Formula & Space group & System & measured & Functional & Remark & Result \\
\hline
half-Heusler ZrRuTe & - & - & - & WC & without LO-TO splitting & top zone-centre optical mode 215 1/cm \\
Hf$_2$N (dihafnium nitride) & P$\bar{3}$m1 & - & - & RPA@r2SCAN & - & E$_{form}$ -1.25 eV atom⁻¹ \\
Pt$_3$Ni$_2$Au & P4/mmm & - & - & PBEsol+DMFT & - & maximum PM-phase persistent d-shell moment 0.355 μB; maximum short-time (τ = 0) d-shell moment 1.062 μB; mass enhancement m*/m 1.532 \\
Td-tungsten(IV) selenide & Pmn2$_1$ & - & WSe2 (P63/mmc): formation enthalpy = -185.3 kJ/mol (298 K) & PET-OMat-S+D3(BJ) (machine-learned potential) & - & E$_{form}$ -0.45 eV atom⁻¹ \\
Ca$_3$Sc$_4$O$_9$ & R3 & keeping the Sr$_3$Sc$_4$O$_9$ lattice & - & GGA-PBEsol & - & calculated smallest direct gap 3.969 eV \\
ScGaAlN$_3$ & Imm2 & biaxially strained by -2% in the (001) plane & - & B1WC & - & calculated E$_g$ 2.65 eV \\
CsNaZnO$_2$ & C2/c & - & - & r²SCAN & - & ε$_s$ 10.8 \\
Sr$_2$SbSnP & P2$_1$/m & - & - & r2SCAN+D3(BJ) & doubtful: it includes the strain energy of another functional's geometry & E$_{form}$ -0.94 eV atom⁻¹ \\
Ge (germanium) & - & - & - & r²SCAN & - & calculated smallest direct gap 0.356 eV \\
Li$_2$In & Cmcm & - & - & MACE-MPA-0 (machine-learned potential) & - & mean atomic volume 18.7 Å³ per atom \\
HfAu$_2$ & I4/mmm & - & - & RPA@PBEsol & doubtful: it includes the strain energy of another functional's geometry & E$_{form}$ -0.56 eV atom⁻¹ \\
MgLaScCd & F$\bar{4}$3m & uniaxial [100] strain of -1% & - & SevenNet-0 (machine-learned potential) & - & mean atomic volume 26.5 Å³ per atom \\
MgCuO2 & Cmme & +3% uniaxial strain along [010] & - & r²SCAN & doubtful: two programs disagree under PBEsol & minimum distance from Cu to its nearest neighbors 1.948 Å \\
HfMoSn$_2$S$_8$ & C2/m & - & - & PET-OMat-S (machine-learned potential) & - & modulus of rigidity (Hill average) 22.55 GPa; modulus of elasticity (Hill average) 55.03 GPa; Voigt-Reuss-Hill Poisson ratio ν$_{VRH}$ 0.220; longitudinal wave velocity of the polycrystalline aggregate 3.746 km/s; transverse sound velocity v$_t$ of the polycrystalline aggregate 2.244 km/s; Debye temperature from elastic constants 257.2 K \\
HfSiO$_4$ (hafnium(IV) silicate) & P6$_3$mc & keeping the TiSiO$_4$ lattice & unstrained HfSiO4 (I41/amd): highest zone-centre phonon = 1022 cm⁻¹ (powder, Raman spectroscopy) & MACE-MPA-0 (machine-learned potential) & without LO-TO splitting & top zone-centre optical mode 1268 1/cm \\
Ca$_2$La$_2$Ru & P4/mmm & - & - & PBEsol+DMFT & - & maximum PM-phase persistent d-shell moment 0.060 μB; maximum short-time (τ = 0) d-shell moment 1.404 μB; mass enhancement m*/m 1.020 \\